Calculated properties

formula  symmetry  case  method  remark  calculated band gap [eV]  experiment
(110)-oriented tetragonal ZnNi2Sc surface  P4/mmm, No. 123  8.8 Å thick film  HSE06  -  0.00  -
(110)-oriented tetragonal InAgY4 surface  P4/mmm, No. 123  10.0 Å thick film  HSE06  -  0.00  -
PdAu4Sn  P-1  -  SCAN+rVV10  -  0.00  -
(110)-oriented tetragonal Zn4Cu5Ag surface  P4/mmm, No. 123  6.2 Å thick film  HSE06  -  0.00  -
Cd3Hg2STe4  R3m  (11-20) surface, 6.8 Å film  HSE06  -  1.92  -
monoclinic Cu6Sc2Ge  C2/m, No. 12  -  LDA  -  0.00  -
monoclinic Al3Zn3As2PS3  Cm, No. 8  -  HSE06  -  2.53  -
Y6Al2O  Fm-3m  (111) surface, 21.8 Å film  HISS  -  0.00  -
(101)-oriented tetragonal Cr2LaP2 surface  I4/mmm, No. 139  3.6 Å thick film  PBEsol  -  0.00  -
monoclinic Ac4SiGeI4  P2/m, No. 10  -  rev-vdW-DF2  -  0.36  -
PdAu2Sn6  C2/m  (100) surface, 10.1 Å film  vdW-DF-cx  -  0.00  -
(001)-oriented tetragonal CdPb4S5 surface  I4/m, No. 87  5.9 Å thick film  HISS  -  2.75  -
PtGe2  Pnnm  (110) surface, 16.9 Å film  WC  -  0.00  bulk PtGe2 (Pnnm): band gap 0 eV (metallic, no gap)
rock-salt strontium telluride  -  -  HSE06@PBE  -  2.39  smallest direct gap 3.6 eV (optical spectroscopy)
(11-20)-oriented rhombohedral Hg3MgS3Se surface  R3m, No. 160  4.2 Å thick film  HISS+SOC  -  2.80  -
Ni2GeSi  Pmc21  (010) surface, 11.3 Å film  LDA  -  0.00  -
monoclinic InAl11Sb12  Cm, No. 8  -  HSE06  -  0.00  -
(100)-oriented tetragonal ZrHfN2O surface  I4mm, No. 107  4.0 Å thick film  TM  -  3.01  -
hexagonal Ru3Sc3BP2  P-62m, No. 189  -  HSE06  -  0.00  -
(010)-oriented triclinic InSb2Se surface  P-1, No. 2  13.9 Å thick film  MS-PBEl  -  0.91  -
trigonal PuLaBr6  P-3, No. 147  -  PBEsol  doubtful  0.00  -
orthorhombic HfAgScS4  Imma, No. 74  -  PBEsol  -  0.43  -
BaTeI  Immm  (010) surface, 9.7 Å film  HSE12  -  2.27  -
monoclinic La5NO2S4  C2/m, No. 12  -  M05  -  3.33  -